Calculated properties

Crystal, Symmetry, Case, Theory, Remark, Result, observed
Cu2NiMoO6, R3, -, optB88-vdW, -, net magnetic moment 0.14 μB per atom, -
Al4Ti8CN3, P-3m1, "-3% uniaxial strain along [1-100], other dimensions held", DFT-LDA, -, density of states within about 0.4 eV of the Fermi level 0.431 states/eV per atom, -
MgGeS3, Pnma, -, r²SCANh, -, onset of strong absorption (10 per μm) 1.784 eV; reflectance at 589 nm 38.90 %; refractive index at 589 nm 3.950; extinction coefficient at 589 nm 1.165; refractive index at 193 nm 2.569; extinction coefficient at 193 nm 1.994, -
YSe, Fm-3m, on the lattice of YS, PET-OMat-S (machine-learned potential), -, bulk modulus 132 GPa, "YSe (Fm-3m): bulk modulus = 82 GPa (powder, high-pressure energy-dispersive XRD)"
Zr3SrBa2O9, Pmm2, -, rigid-ion Morse (force field), doubtful, volume 14.6 Å³ per atom, -
AlLaPbS4, P21/m, -, GGA-PBEsol, -, mean electron effective mass 0.78 electron masses, -
CoPd3, R-3m, at 5 GPa, r²SCAN, -, density of states within about 0.2 eV of the Fermi level 0.850 states/eV per atom; mean Fermi velocity 4.212 10⁵ m/s; spin polarisation near the Fermi level -58.99 %; largest spin moment on one atom 2.224 μB; orbital moment of the most magnetic element 0.114 μB, "CoPd3 (phase not stated) at ambient pressure: ordered moment = 1.92 μB (for Co, neutron diffraction)"
Ba3SiF2, Immm, -, GGA-PBEsol, -, formation energy -1.91 eV per atom, -